CuAlTe2 (space group R-3m) | PBEsol (remark: without LO-TO splitting) | maximum zone-center phonon frequency (no LO-TO splitting) 308 cm-1
tetragonal As1 B2 Sb1 (space group P-4m2) | PBEsol (remark: without LO-TO splitting) | maximum zone-center phonon frequency (no LO-TO splitting) 673 cm-1
ε-titanium hydride, +3.38% shear strain between [001] and [110] | PET-OMAD-S (machine-learned potential) (remark: without LO-TO splitting) | maximum zone-center phonon frequency (no LO-TO splitting) 1342 cm-1
trigonal Nb1 Si1 Ta1 (space group P3m1) | MACE-MPA-0 (machine-learned potential) (remark: without LO-TO splitting) | maximum zone-center phonon frequency (no LO-TO splitting) 304 cm-1
cubic titanium dichloride (space group Fm-3m) | PBEsol (remark: without LO-TO splitting) | maximum zone-center phonon frequency (no LO-TO splitting) 256 cm-1
chalcopyrite AgGaS2 (space group I-42d) | PET-OMAD-S (machine-learned potential) (remark: without LO-TO splitting) | maximum zone-center phonon frequency (no LO-TO splitting) 349 cm-1 [experiment: highest zone-centre phonon 368.3 cm⁻¹ (E(TO) mode)]
rock salt yttrium arsenide (space group Fm-3m) | PET-MAD-S 1.6 (machine-learned potential) (remark: without LO-TO splitting) | maximum zone-center phonon frequency (no LO-TO splitting) 180 cm-1
rock-salt ScS (space group Fm-3m), +2% biaxial strain in the (111) plane | r²SCAN (remark: without LO-TO splitting) | maximum zone-center phonon frequency (no LO-TO splitting) 304 cm-1
Ni3O2 (space group R-3m) | PBEsol (remark: without LO-TO splitting) | maximum zone-center phonon frequency (no LO-TO splitting) 697 cm-1
alpha-Ti (space group P63/mmc), at 6 GPa | PET-MAD-S 1.6 (machine-learned potential) (remark: without LO-TO splitting) | maximum zone-center phonon frequency (no LO-TO splitting) 229 cm-1
MoAlN2 (space group P3m1) | PET-OMat-S (machine-learned potential) (remark: without LO-TO splitting) | maximum zone-center phonon frequency (no LO-TO splitting) 868 cm-1
layered lithium cobalt oxide, -1.5% biaxial strain in the (0001) plane | PBEsol (remark: without LO-TO splitting) | maximum zone-center phonon frequency (no LO-TO splitting) 598 cm-1 [experiment: unstrained LiCoO2 (rhombohedral layered, R-3m): highest zone-centre phonon 595 cm⁻¹ (Raman spectroscopy)]
rhombohedral calcium cyanamide (space group R-3m), +4.5% uniaxial strain along [0001] | PBEsol (remark: without LO-TO splitting) | maximum zone-center phonon frequency (no LO-TO splitting) 2033 cm-1 [experiment: unstrained CaCN2 (R-3m): highest zone-centre phonon 2031 cm⁻¹ (powder, IR absorption)]
zinc blende ZnO | PBEsol (remark: without LO-TO splitting) | maximum zone-center phonon frequency (no LO-TO splitting) 384 cm-1 [experiment: ZnO (P63mc): highest zone-centre phonon 552 cm⁻¹ (the silent B1 mode, at 10 K, by inelastic neutron scattering, on a single crystal)]
hexagonal As1 Au1 Ba1 (space group P6_3/mmc) | PET-OMAD-S (machine-learned potential) (remark: without LO-TO splitting) | maximum zone-center phonon frequency (no LO-TO splitting) 153 cm-1
tetragonal Hf1 N3 Nb1 Ta1 (space group I4mm) | PBEsol (remark: without LO-TO splitting) | maximum zone-center phonon frequency (no LO-TO splitting) 611 cm-1
B2 RuGa (space group Pm-3m), +2% biaxial strain in the (110) plane | PBEsol (remark: without LO-TO splitting) | maximum zone-center phonon frequency (no LO-TO splitting) 230 cm-1
NaCl-type tin arsenide, at 1.5 GPa | PBEsol (remark: without LO-TO splitting) | maximum zone-center phonon frequency (no LO-TO splitting) 106 cm-1
rhombohedral C2 Ta1 V1 W1 (space group R3m) | PBEsol (remark: without LO-TO splitting) | maximum zone-center phonon frequency (no LO-TO splitting) 689 cm-1
monoclinic hafnium oxide | PBEsol (remark: without LO-TO splitting) | maximum zone-center phonon frequency (no LO-TO splitting) 768 cm-1 [experiment: highest zone-centre phonon 774 cm⁻¹ (monoclinic, highest Raman-active mode, Raman spectroscopy)]
hexagonal ordered Ta0.5Nb0.5N (space group P-6m2) | r²SCAN (remark: without LO-TO splitting) | maximum zone-center phonon frequency (no LO-TO splitting) 622 cm-1
cubic Mg1 Ni3 Si1 (space group Pm-3m) | LDA (remark: without LO-TO splitting) | maximum zone-center phonon frequency (no LO-TO splitting) 566 cm-1
tetragonal Ag1 Al1 Ru1 Ta1 (space group I-4m2) | PBEsol (remark: without LO-TO splitting) | maximum zone-center phonon frequency (no LO-TO splitting) 281 cm-1
B2 WMo (space group Pm-3m) | revPBE (remark: without LO-TO splitting) | maximum zone-center phonon frequency (no LO-TO splitting) 176 cm-1